Nb$_{2}$BiTbO$_{8}$ (C2, No. 5); r²SCAN; atomic volume 12.8 Å³ per atom
mitrofanovite Pt3Te4 (R-3m); vdW-DF-cx; atomic volume 23.3 Å³ per atom [experimental value: volume = 23.21 Å³/atom (diffraction)]
GaSrH$_{5}$ (Pnma, No. 62); r²SCAN+rVV10; total magnetic moment per atom 0.00 μ_B/atom
BeCu$_{2}$SiSe$_{4}$ (I$\bar{4}$2m, No. 121); r²SCAN; crystal density 5.06 g/cm^3; cohesive energy per atom 3.77 eV per atom
HgBa (Pm$\bar{3}$m, No. 221); linear response in r²SCAN; electron-phonon interaction constant λ 0.48
RbY2CuO4 (R-3m), temperature: 300; Boltzmann equation in PET-MAD, on a structure that the potential relaxed and DFT didn't; proportion of lattice thermal conductivity due to interband phonon tunnelling at 300 K (Boltzmann transport, machine-learned interatomic potential) 5 %; relative contribution of four-phonon processes to the scattering of heat-carrying modes at 300 K, from the Boltzmann transport equation with a machine-learned potential 10 %; phonon mean free path at 50% cumulative lattice thermal conductivity at 300 K (BTE, machine-learning potential) 10.3 nm
β-Zr$_{2}$N$_{2}$S; r²SCAN; total magnetic moment per atom 0.00 μ_B/atom
Lu$_{4}$SeS$_{4}$ (I4/m, No. 87); r²SCAN; total magnetic moment per atom 0.00 μ_B/atom